## AlInS2Se (Cmc21), free-standing 2D crystal, 2-layer
r2SCAN+D3(BJ) results
cleavage energy: 0.3 J/m2

## Ni3Pt4CoSi8 (Pm), iron incorporated on the platinum sublattice (site 1 of 4), 1 out of 8
r2SCAN-L results
remark: doubtful: it includes the strain energy of another functional's geometry
substitution energy: 0.6 eV

## Al5InP2Sb4 (P1)
PBEsol0 results
computed widest gap near the Fermi level: 1.667 eV
computed gap between filled and empty levels: 1.667 eV

## Ta4Mo3 (R3m), (11-20) surface, 4.5 Å film
SevenNet-0 (machine-learned potential) results
surface energy: 2.3 J/m2

## InZnRhSr (R3m), iridium incorporated on the rhodium sublattice, 1 out of 8
DFT (PBEsol) results
density of states within about 0.4 eV of the Fermi level: 0.554 states/eV per atom

## GaAgSTe (Cc)
HSE06 hybrid DFT results
volume: 26 Å³/atom

## Rh2Ti (Pnma), (100) surface, slab thickness = 10.5 Å
DFT (PBEsol) results
density of states within about 0.2 eV of the Fermi level: 0.814 states/eV per atom

## Zn3HgCd3S7 (R3m), neutral fluorine interstitial, 42-site supercell, all Δμ = 0 relative to the elemental phases
DFT (PBEsol) results
formation energy: -1.6 eV

## Hg4TeSO8 (P2), free-standing 2D crystal, 2-layer
r2SCAN+D3(BJ) results
remark: doubtful
ionization potential: 8.4 eV

## SnInSe3 (P-1), (001) surface, slab thickness = 21.6 Å
DFT (PBEsol) results
surface energy: 0.4 J/m2

## Ba2Au4ZnGe3 (P-4m2), Sb substituting for Ge (4-fold site), 6.67% Sb
optB88-vdW results
density of states within about 0.4 eV of the Fermi level: 0.441 states/eV per atom

## BiZr (P213)
r2SCAN+SOC results
density of states within about 0.4 eV of the Fermi level: 0.474 states/eV per atom

## MoMgO4 (Cmcm), neutral oxygen self-interstitial, 36-atom host supercell
r2SCAN meta-GGA results
computed widest gap near the Fermi level: 3.560 eV
computed gap between filled and empty levels: 3.560 eV
expt.: MoMgO4 (C2/m): optical gap 4.97 eV (the energy at which the edge's Urbach tails converge, from 100 to 500 K, by optical absorption, on a single crystal)

## CuMnSeTe (Cm), neutral Se-on-Te antisite, 32-atom cell
r2SCAN meta-GGA results
density of states within about 0.4 eV of the Fermi level: 0.474 states/eV per atom
spin polarisation near the Fermi level: -1.00 %
net spin moment of the cell: 0.413 μB
largest spin moment on one atom: 4.220 μB

## WP2 (Cmc21), carbon incorporated on the phosphorus sublattice (5-fold site), x_C = 12.5%
r2SCAN+SOC results
density of states within about 0.4 eV of the Fermi level: 0.233 states/eV per atom

## RhAgF5 (C2/c), neutral vacancy on the fluorine sublattice (site 1 of 3), 28-atom host supercell
optPBE-vdW results
density of states within about 0.4 eV of the Fermi level: 0.643 states/eV per atom
spin polarisation near the Fermi level: -45.89 %
net spin moment of the cell: 4.992 μB
largest spin moment on one atom: 0.843 μB

## Nb4Ta5 (Fmmm)
LDA (VWN) results
density of states within about 0.4 eV of the Fermi level: 1.385 states/eV per atom

## Ga2Ni2Ca (I4/mmm), (100) surface, slab thickness = 8.1 Å
r2SCAN meta-GGA results
density of states within about 0.2 eV of the Fermi level: 0.558 states/eV per atom

## M-NbYO4, silicon incorporated on the oxygen sublattice (4-fold site), 1 out of 16
DFT-LDA results
computed widest gap near the Fermi level: 2.023 eV
computed gap between filled and empty levels: 0.584 eV
expt.: undoped NbYO4 (C2/c): band gap 4.4 eV (transmittance)

## Ba4InO (I41/a), (001) surface, 9.0 Å film
r2SCAN+rVV10 results
density of states within about 0.2 eV of the Fermi level: 1.059 states/eV per atom

## kagome V3KSb5, indium incorporated on the antimony sublattice (3-fold site), 1 out of 15
HSE06 hybrid DFT results
density of states within about 0.4 eV of the Fermi level: 0.438 states/eV per atom

## Tl2Pd3Se2 (R-3m), neutral vacancy on the thallium sublattice (8-fold site), 28-atom host supercell
DFT (PBEsol) results
density of states within about 0.4 eV of the Fermi level: 0.497 states/eV per atom

## Ga3AuLa3Ge2 (P31m)
r2SCAN meta-GGA results
density of states within about 0.4 eV of the Fermi level: 0.454 states/eV per atom

## Sn2TaBa3O9 (P2/m), neutral vacancy on the barium sublattice (site 1 of 2), 30-atom host supercell
r2SCAN meta-GGA results
density of states within about 0.4 eV of the Fermi level: 0.000 states/eV per atom

## Sn3Au2Pd (R-3c)
v2-sregTM results
density of states within about 0.4 eV of the Fermi level: 0.369 states/eV per atom

## TlHgRbCl6 (P312)
DFT (PBEsol) results
volume: 32 Å³/atom

## Cu2Pd8Fe (C2/m)
HSE06 hybrid DFT results
magnetic moment: 0.5 μB/atom

## rock-salt ZrN, (001) surface, slab thickness = 9.1 Å
r2SCAN meta-GGA results
surface energy: 1.6 J/m2

## ZnV2N (R-3m), (11-20) surface, slab thickness = 7.1 Å
SG4 results
density of states within about 0.2 eV of the Fermi level: 0.702 states/eV per atom

## MgB2C2 (Pnnm), neutral vacancy on the boron sublattice, 60-atom host supercell
rMS-RPBEl results
net spin moment of the cell: 0.999 μB
largest spin moment on one atom: 0.241 μB

## NiRu4Si5 (C2/m), (100) surface, slab thickness = 17.6 Å
PET-OMat-S (machine-learned potential) results
surface energy: 1.4 J/m2

## Sn4Ag11Ni (Pmm2), gold incorporated on the silver sublattice (site 1 of 7), 1 out of 22
r2SCAN meta-GGA results
substitution energy: -0.2 eV